Computed values

DFT-HSE06 run on monoclinic Ge11Si (Cm) finished: calculated minimum direct band gap = 0.589 eV
PBE+D3 run on Al2SeS, 2D sheet, -0.75% biaxial strain in its plane finished: calculated minimum direct band gap = 2.707 eV
HSE06@PBE run on orthorhombic hafnium silicate (Cmmm), -2.4% biaxial strain in the (100) plane finished: calculated minimum direct band gap = 3.591 eV
DFT-PBE run on hexagonal CSiO4 (P-6m2) finished: calculated minimum direct band gap = 5.628 eV
GW (G₀W₀@PBEsol) run on trigonal BaMg2P2 (P-3m1) finished: calculated minimum direct band gap = 2.502 eV
PBE0 run on tetragonal Sc3InN4 (P4/mmm) finished: calculated minimum direct band gap = 2.075 eV
HSE06@PBE run on trigonal InAl2P3 (P3m1), +2% uniaxial strain along [1-100] finished: calculated minimum direct band gap = 2.420 eV
DFT-HSE06 run on cubic zirconium disulfide (Pa-3) finished: calculated minimum direct band gap = 1.193 eV
DFT-HSE06 run on GeSb2SeTe3, 2D sheet finished: calculated minimum direct band gap = 1.151 eV
DFT-PBEsol run on monoclinic MgZnW2O8 (P2), -2.4% uniaxial strain along [001] finished: calculated minimum direct band gap = 3.139 eV
GW (G₀W₀@LDA) run on trigonal PbBrI (P3m1) finished: calculated minimum direct band gap = 3.438 eV
DFT (LDA) run on cubic ruthenium monosilicide (P213), on the lattice of CoSi finished: calculated minimum direct band gap = 0.246 eV
DFT (LDA) run on SiC (P63/mmc) finished: calculated minimum direct band gap = 1.375 eV; vs expt.: SiC (3C, F-43m): smallest direct gap 6.0 eV (298 K)
DFT (LDA) run on orthorhombic PZT 50/50 (Amm2), -2% uniaxial strain along [010] finished: calculated minimum direct band gap = 2.095 eV
HSE03 run on orthorhombic SrCaAsI (Pmm2), +1% biaxial strain in the (001) plane finished: calculated minimum direct band gap = 1.543 eV
DFT-PBE run on Ba2ScTaO6 (P4/mmm), +0.5% uniaxial strain along [100] finished: calculated minimum direct band gap = 1.294 eV; vs expt.: unstrained Ba2ScTaO6 (Fm-3m): band gap 4.66 eV (powder, diffuse reflectance)
revPBE+D3(BJ) run on In3Ga2AlN6 (P3m1) finished: calculated minimum direct band gap = 0.217 eV
HSE06@PBE run on rhombohedral Cs2HF (R-3m) finished: calculated minimum direct band gap = 4.458 eV
DFT-r2SCAN run on SnPtS4 (P3m1), -2.4% uniaxial strain along [11-20], other dimensions held (remark: doubtful: the k-points may have missed a band edge, or a crossing of bands) finished: calculated minimum direct band gap = 1.665 eV
DFT-r2SCAN run on Zn3STe2 (P3m1) finished: calculated minimum direct band gap = 0.895 eV
HSE06@PBE run on tetragonal SnSiO4 (I41md), +2.4% biaxial strain in the (001) plane finished: calculated minimum direct band gap = 4.202 eV
HSE06@PBE run on GaTe, sheet finished: calculated minimum direct band gap = 2.336 eV
GW (G₀W₀@PBEsol) run on PbBr2 (P63mc) finished: calculated minimum direct band gap = 3.631 eV; vs expt.: PbBr2 (Pnma): optical gap 3.93 eV (8 K, two-photon excitation spectroscopy)
DFT-PBEsol run on polar orthorhombic zirconia, -1% biaxial strain in the (001) plane finished: calculated minimum direct band gap = 3.914 eV; vs expt.: unstrained ZrO2 (monoclinic, P21/c): smallest direct gap 5.3 eV (electron energy loss spectroscopy)